Simulation summary

compound  space group  case  theory  calculated band-gap energy [eV]  experimental value
FrCdI3(001)  #12  thickness t = 12.2 Å  HSE06  4.12  -
NaIrS2(10-10)  #164  thickness t = 12.6 Å  r²SCAN  0.59  -
LaRu2Ge2(100)  #139  thickness t = 8.5 Å  LDA  0.00  -
Pb4SSeTe2  P4mm  -  PBE0  1.28  -
magnesium telluride(010)  #59  thickness t = 7.0 Å  HSE06  3.01  bulk MgTe (phase not stated): band gap = 3.49 eV
Sr2ZnAsSb  #36  -  r²SCAN  0.46  -
Li2CdTl(110)  #216  thickness t = 7.1 Å  GGA-PBEsol  0.00  -
Al2Se3  Imm2  (110) surface, 10.9 Å film  HSE03  2.85  bulk Al2Se3 (α): band gap = 3.1 eV
Pd2CuAl3(11-20)  #164  thickness t = 8.5 Å  HSE06  0.00  -
Sr6Se2Te3S  Cm  -  evGW@r2SCAN  3.29  -
CaAs2(010)  #11  thickness t = 9.4 Å  HSE06  0.00  -
fluorite-type radium difluoride(111)  -  thickness t = 11.0 Å  r2SCAN+SOC  6.20  -
Pt3CuAl2(110)  #123  thickness t = 4.0 Å  GGA-PBEsol  0.00  -
Na2ZrTeO6(11-20)  #148  thickness t = 5.5 Å  GGA-PBEsol  2.38  -
Na4InBr5  -  (100) film, film thickness ~14 Å, {310}-oriented with respect to the parent cubic axes, Li in place of the outermost Na  HISS  3.17  -
Be4SeO7  #146  -  DD-r2SCANH  5.51  -
MoAl4(100)  #87  thickness t = 13.1 Å  HSE06  0.00  -
Cd5ZnSe6  #157  -  LDA  0.43  -
SrCa3Ge2S8  #5  -  HSE06  3.27  -
CaInF6  -  (001) film, around 13 Å in thickness  r²SCAN  0.00  -
Hf3Zr3Ga2O2  #8  -  SOGGA  0.00  -
Pd3NiCu2  P4/mmm  (110) surface, 8.3 Å film  PBEsol+DMFT  0.00  -
Ru2CoNi2Al3  R3m  (11-20) surface, 10.2 Å film  GGA-PBEsol  0.00  -
SnSSe  P63mc  sheet, 4 layers  PBE0@PBE  1.59  SnSSe (alloy, P-3m1): band gap = 1.59 eV (nanostructure, diffuse reflectance)
Rh2O3(II)-type diindium trioxide(010)  -  thickness t = 5.5 Å  HSE06@PBE  1.97  bulk In2O3 (Ia-3): band gap = 2.61 eV (indirect)
DySBr  #59  -  HSE06+D3(BJ)  3.35  -
Ti3Rh6Sn2Ge  #71  -  optB88-vdW  0.00  -
IrBiTe(001)  #198  thickness t = 9.8 Å  HSE06  0.38  -
In5GaNP4As  #146  -  HSE06  0.79  -
Hf4PdCu(110)  #123  thickness t = 11.2 Å  N12  0.00  -
YWN3  Pmc21  (010) surface, 17.7 Å film  HSE06  2.30  -
Li2TlAsI6  R-3  -  LDA  2.02  -